Simulation summary

Formula  Symmetry  Case  Theory  Remark  Result  expt.
orthorhombic Y2Ru2Rh3B4  Fmmm  -  r2SCAN  -  ρ 8.15 g/cm³; energy above the lowest-energy combination of other phases -18 meV atom⁻¹; cohesive energy Ec 6.36 eV atom⁻¹; DOS at EF 0.40 per eV per atom  -
rhombohedral SnSb2Te4  R-3m  -  r2SCAN+rVV10  -  magnetic moment 0.00 μ_B/atom  -
Hg2Ta2O7  Fd-3m  -  HSE06  -  calculated smallest direct band-gap energy Eg,dir 2.68 eV  -
orthorhombic IrPtSi  Pnma  -  r2SCAN  -  volume 14.1 Å^3/atom  -
tetragonal RbAlSi  P4/nmm  -  r2SCAN  -  enthalpy of formation -0.12 eV atom⁻¹  -
Ca-doped Al (0.23% Ca, grain size d = 60 nm, Σ5(310) GBs)  -  -  Ours   (PBE) with saddles  -  QGB (host metal, covered boundary) 1.06 eV; solute retained in the grain interiors 0.017 at%; E_seg -1.43 eV; log10 TTF (hours) 3.38  -
Si: silicon with 2 Si removed, in charge state +1, structure 81c871  -  -  r2SCAN  -  energy change from the start -1.62 eV  -
SnSe (dopant: Na, doping density: 10^20/cm³, growth: 610 °C at anion share 1)  -  -  Ours   (r2SCAN)  in holes, at the solubility limit  log10 of the doping limit per cubic centimeter 20.56  -
monoclinic Rb2Cd2O3  P21/c  -  r2SCAN+rVV10  -  volume 19.1 Å^3/atom  -
Al2O3: the α-Al2O3(0001) surface with 2 Cl and 2 H added, and 1 O removed, structure 364ae3  -  -  Ours   (PBEsol)  -  energy change from the start -0.92 eV  -
Sr2CaTeO6  R-3  -  HSE06  -  calculated smallest direct band-gap energy Eg,dir 5.59 eV  -
silicon grown at 550 °C under a hydrogen partial pressure of 10^0 bar with indium and tin concentrations of 10^16.1 and 10^20 cm⁻³ respectively  -  -  VASP (PBEsol with hybrid band edges)  in holes, at the solubility limit  log10 of the doping limit per cubic centimeter 13.38  -
tetragonal LaPdGe  I41md  -  PBEsol  -  ρ 7.85 g/cm³; DOS at EF 0.59 per eV per atom  -
trigonal Pb2CdF6  P-3m1  -  r2SCAN  -  volume 15.9 Å^3/atom  -
GaN: GaN with 3 F added and 1 Ga removed, in charge state +1, structure e52953  -  -  Ours   (PBEsol)  -  energy change from the start -0.13 eV  -
hexagonal AcInSi(11-20) surface  P-6m2  -  r2SCAN  -  E_vac − EF 3.55 eV  -
⅓ CF3 + ⅓ H + ⅓ N on diamond (111) at −2.5% strain  -  -  Ours   (LDA)  counted from the hydrogen-terminated face  Δ(surface stress) 2.55 N/m  -
4Hc-TaSe2  P63mc  -  optB86b-vdW  -  interlayer sliding barrier 1.62 meV/Å^2; sliding barrier ΔE_slide (larger value if there are two inequivalent gaps) 2.58 meV/Å^2  -
tetragonal Na2Ti8Os5Rh4  I4/mmm  -  r2SCAN+rVV10  -  magnetic moment 0.00 μ_B/atom  -
+0.6%-strained InP with Be impurities at a density of 1.5×10¹⁴ cm⁻³  -  -  VASP (PBEsol)  the next with an even envelope  splitting ΔE to the next level 22.6 meV  -
hexagonal NaTc3Rh3P4  P-6m2  -  PBEsol  -  magnetic moment 0.00 μ_B/atom  -
Pt3Pd/Ir(111) under +0.8% strain at 90 °C  -  -  VASP (RPBE)  -  d-band center -2.31 eV; lowest exchange energy Eex with the second layer 0.46 eV; frequency of the M–CO stretching mode for atop-bound CO 481 cm⁻¹; desorption temperature 338 K; θ(CO) 0.26 ML  -
monoclinic Ta2MoBeB5  C2  hydrogen interstitial (H_{i})  r2SCAN  -  H–host binding energy for a single guest atom -2.01 eV; relaxation volume Ω_rel of an interstitial hydrogen atom 3.1 Å³; Δμ_tot of the cell upon incorporation of a single H atom 0.00 μ_B  -
tetragonal CsNdTi2O6  P4/mmm  -  r2SCAN  -  ρ 4.88 g/cm³; energy above the lowest-energy combination of other phases 38 meV atom⁻¹  -
rhombohedral Be2Al2SnO7  R32  -  HSE06  -  calculated band gap Eg 4.59 eV  -
orthorhombic La3Cu4Pb4(011) surface  Immm  -  PET-MAD (on structures that it relaxed, not DFT)  -  energy barrier for dissociating gaseous H2 on the surface from a machine learning force field (MLFF), with structures optimised by the same model 0.36 eV; ΔE‡(H2* dissociation, MLIP//MLIP) 0.53 eV  -
Ga-doped Ge (10^20.05 cm⁻³) grown at 750 °C  -  -  VASP (PBEsol with hybrid band edges)  in holes, at the solubility limit  log10 of the doping limit per cubic centimeter 20.54  -
BaRh2B2  I4/mmm  -  r2SCAN  -  ρ 6.92 g/cm³; energy above the lowest-energy combination of other phases -43 meV atom⁻¹; cohesive energy Ec 5.62 eV atom⁻¹; DOS at EF 0.22 per eV per atom  -
tetragonal InSnO3F  P42/m  -  r2SCAN  -  calculated smallest direct band-gap energy Eg,dir 2.03 eV  -
tetragonal CeSbNSe2  P4/nmm  -  r2SCAN+rVV10  -  calculated band gap Eg 0.00 eV  -
CrB-type vanadium monoboride  -  -  r2SCAN  -  volume 9.0 Å^3/atom  volume 9.43 Å³/atom (diffraction)
D023 ZrAl3  I4/mmm  (114) surface  r2SCAN  -  surface energy per unit area 1.50 J/m2  -